PBEsol predicts that Hf2N in P-3m1 (remark: without LO-TO splitting) has a highest optical phonon frequency at Γ of 519 cm-1.

AM05 predicts that BiNbO4 in I4_1/a has a m_e* of 0.97 m₀.

HISS predicts that AgCaSbO4 in I-4 (remark: doubtful: it relaxed to a cell whose proportions differ from the given one's by over 8%) has a computed bandgap energy of 3.81 eV.

PBEsol predicts that K5NCl2 in R-3m has a formation energy of -0.75 eV per atom.

PET-OMat-S (machine-learned potential) predicts that NaTlSe2 in R-3m has a formation energy of -0.51 eV per atom.

LDA gives TiRuIrAl in F-43m a longitudinal acoustic velocity (polycrystalline average) of 6.317 km s⁻¹, a transverse sound velocity v_t of the polycrystalline aggregate of 3.567 km s⁻¹ and a Debye temperature derived from elastic moduli of 496.6 K.

HSE06 predicts that Co2NbSi2 in I4/mmm ((100) plane strained biaxially by +1.6%) has a softest optical mode frequency at q = 0 (negative if unstable) of 141.3 cm-1.

PET-MAD-S 1.6 (machine-learned potential) gives MgYZnGa in F-43m (lattice parameters set to MgYAuGa values) a softest optical mode frequency at q = 0 (negative if unstable) of 104.0 cm-1.

Measurements on CaMgSi (Pnma) find a band gap of 0.26 eV (photoemission). HLE17 gives CaMgSi in F-43m a computed E_g (direct) of 1.696 eV.

PBEsol predicts that Y4NS3 in Cmmm has a Debye temperature derived from elastic moduli of 458.4 K.

r2SCAN+rVV10 gives Sr2Sb2O2S3 in C2/m (+2.4% biaxial strain parallel to (001), zero out-of-plane strain) an energy relative to the unstrained structure of 9.814 meV per atom and an avg. in-plane stress (+ = tension) of 2.841 GPa.

SevenNet-l3i5+D3(BJ) (machine-learned potential) predicts that SrZn2F6 in C2/m ((001) plane strained biaxially by +2.4%) has a mean atomic volume of 15.4 Å3/atom.

rMS-RPBEl gives CaGeIn4O8 in R3m a computed E_g (direct) of 1.732 eV.

r2SCAN predicts that HgGaAlS3Se in P1 (-3% biaxial strain parallel to (010), zero out-of-plane strain) has an average nearest-neighbour interatomic distance of 2.308 Å, a shortest Hg nearest-neighbour distance of 2.533 Å and a longest Hg bond length in the first coordination shell of 2.612 Å.

HSE06 gives PdTl2F6 in Fm-3m a formation energy of -1.68 eV per atom.

r2SCAN gives MgCdZn2Se4 in P-42m a unit-cell edge length a of 5.823 Å, a unit-cell parameter c of 5.911 Å, a calculated density of 4.833 g cm⁻³ and an average nearest-neighbour interatomic distance of 2.504 Å.

HSE06+BSE predicts that KClF2 in C2/m has a binding energy E_b of the lowest-energy direct exciton of 4.822 eV.

r2SCAN predicts that La2CN2O2 in P-3m1 has a formation energy of -2.35 eV per atom.

PBEsol predicts that PtNiRu2 in P4/mmm has a DOS within ~0.4 eV of E_F of 1.516 states/eV per atom and an ω_max(Γ) of the simulation cell of 254.0 cm-1.

PET-OMAD-S (machine-learned potential) predicts that Ta4Au in I4/m ((110) plane strained biaxially by +2%) has a mean atomic volume of 17.8 Å3/atom.

r2SCAN predicts that Lu2Ge2O7 in C2/m (remark: doubtful) has a hole effective mass m_h* harmonically averaged over directions of 2.749 m₀.

Experiment gives GaP (F-43m) at ambient pressure an electronic permittivity of 9.11 (300 K) and a refractive index of 3.31 (visible). PBEsol gives hexagonal GaP (under 1 GPa) a softest optical mode frequency at q = 0 (negative if unstable) of 72.32 cm-1, a direction-averaged optical dielectric constant of 10.30 and a direction-averaged n(0) of 3.210.

PBEsol gives TlCdRhCl6 in P312 ((10-10) plane strained biaxially by -0.5%) a mean atomic volume of 27.4 Å3/atom.

DD-r2SCANH gives Rb4HClBr2 in P2/m (-1% uniaxial strain along [001]) a computed E_g (direct) of 6.665 eV.

HSE06 gives ordered NbSe0.75S0.25 in P-6m2 (under 15 GPa) a computed bandgap energy of 0.00 eV.

PBEsol gives MgP4 in P21/c a softest optical mode frequency at q = 0 (negative if unstable) of 122.3 cm-1, a mean phonon thermal conductivity κ_ph at a temperature of 300 K of 7.413 W/m-K and a directionally averaged lattice thermal conductivity at room temperature without isotope scattering of 7.476 W/m-K.

r2SCAN gives Pb4CdSnTe6 in P-3m1 a formation energy of -0.45 eV per atom.

HSE12s predicts that La2Co2RhNi in C2/m (remark: doubtful: it relaxed to a cell whose proportions differ from the given one's by over 8%) has a computed bandgap energy of 0.00 eV.

MACE-MPA-0 (machine-learned potential) predicts that Co3NiRu4 in Im-3m (lattice parameters set to Co3NiMn4 values) has a softest optical mode frequency at q = 0 (negative if unstable) of -159.5 cm-1.

PBEsol on HSE06 bands+SOC predicts that ordered CaS0.5Se0.5 in P4/mmm ((001) plane strained biaxially by +1.5%) has a μ_n (directional avg., T = 300 K) of 58.53 cm²/Vs, a mean μ_e in the strained plane at room temperature of 62.23 cm²/Vs and a μ_e at room temperature (⊥ strained plane) of 51.13 cm²/Vs.

r2SCAN+rVV10 gives PtNi3O6 in R3 a mean atomic volume of 9.6 Å3/atom.

DD-r2SCANH gives Cu2AlBSe4 in I-4 a computed bandgap energy of 2.75 eV.